Simulation summary

crystal	space group	system	functional	result	measured
ZrNiGe	Pnma, orthorhombic	-1% strain applied along the [010] axis	r²SCAN	lattice parameter a 6.578 angstrom; cell parameter along the b axis 3.841 angstrom; c-axis lattice parameter 7.355 angstrom; mass density 7.955 g/cm^3; average nearest-neighbor distance 2.512 angstrom; d_min(Zr–first shell) 2.744 angstrom	ZrNiGe (Pnma): a = 6.553, b = 3.883, c = 7.36 Å (quoted from experiment, on the paper's own axes)
Bi2Sb4SeTe8	Cm, monoclinic	biaxially strained by +1.2% in the (001) plane	HSE06+D3	lattice parameter a 22.50 angstrom; cell parameter along the b axis 4.327 angstrom; c-axis lattice parameter 11.29 angstrom; mass density 6.766 g/cm^3; average nearest-neighbor distance 2.981 angstrom; d_min(Sb–first shell) 2.720 angstrom	-